DFT results

formula; symmetry; case; functional; remark; static dielectric constant; experiment
trigonal SnSi7C8; P3m1, No. 156; -3% strain applied along the [0001] axis; DFT-PBEsol; -; 11.0; -
vacancy-ordered double perovskite Cs2TeCl6; Fm-3m, No. 225; -1% biaxial strain parallel to (001); DFT-r2SCAN; -; 6.6; -
trigonal Li2SnF6; P-31m, No. 162; -; DFT-PBE; -; 7.9; -
tetragonal MgZnO2; P4/mmm, No. 123; ε_biax = +1.5% in the (001) plane, all other strains zero; DFT-PBEsol; -; 19.0; -
CsMgF3; Pm-3m; on the lattice of RbMgF3; DFT-PBE; -; 6.3; -
HfSnO4; Cmmm; +2% biaxial strain in the (001) plane; DFT-PBE; -; 19.2; -
zinc-blende AlP; -; -; DFT-r2SCAN; -; 9.5; static permittivity = 9.8 (zincblende)
tetragonal Ge2CO2; I-4m2, No. 119; -3% biaxial strain parallel to (001); PBE+D3(BJ); -; 8.5; -
tetragonal PbSi2N4; I-42d, No. 122; -; DFT-r2SCAN; -; 15.3; -
chalcopyrite MgSiN2; -; at a pressure of 2.5 GPa; DFT-PBE; -; 8.9; MgSiN2 (Pna21) at ambient pressure: static permittivity = 10 (powder)
SOD-MgO; -; -2% biaxial strain parallel to (001); DFT-PBE; -; 4.5; unstrained MgO (Fm-3m): static permittivity = 9.8 (bulk)
CaF2; Fm-3m; -; DFT-r2SCAN; -; 7.3; static permittivity = 6.8 (at 300 K, by the method of substitution, on single crystals)
BaHfN2; R3m; +2.4% biaxial strain in the (0001) plane; DFT-PBEsol; -; 12.8; -
trigonal CaCdZnS3; P3m1, No. 156; -1% biaxial strain parallel to (0001); DFT-PBE; -; 9.3; -
Mg2Zn2SSe3; P3m1; +1% biaxial strain in the (0001) plane, other dimensions held; DFT-PBEsol; -; 8.8; -
tetragonal GeO2; -; -; DFT-PBE; doubtful; 15.3; static permittivity = 14.5 (single crystal, in the basal plane, infrared reflectance)
matlockite-type BaFI; P4/nmm; -; DFT-PBEsol; -; 9.8; static permittivity = 8.8
GaAlP2; P-4m2; +0.5% biaxial strain in the (001) plane; DFT-PBE; -; 11.7; -
rhombohedral ScBiAl2O6; R3, No. 146; +1.6% strain applied along the [0001] axis; DFT-PBE; -; 27.9; -
rhombohedral CdZnSn2O6; R3, No. 146; -; DFT-PBEsol; doubtful; 13.7; -
trigonal HgMgS2; P3m1, No. 156; -2% strain applied along the [0001] axis; DFT-PBE; doubtful; 12.6; -
monoclinic WMoO4; Cm, No. 8; at a pressure of 4.5 GPa; PBE+D3(BJ); -; 11.5; -
Cd2ZnS2Se; Imm2; -3.6% uniaxial strain along [010], other dimensions held; DFT-PBEsol; doubtful; 9.7; -
monoclinic BaS2; C2/c, No. 15; +1% biaxial strain parallel to (001); DFT-PBEsol; -; 10.2; -